## SrTiO3 (space group P4mm)
GGA-PBEsol results
cell volume per atom: 11.8 A^3/atom
expt.: SrTiO3 (Pm-3m): volume 11.91 Å³/atom (diffraction)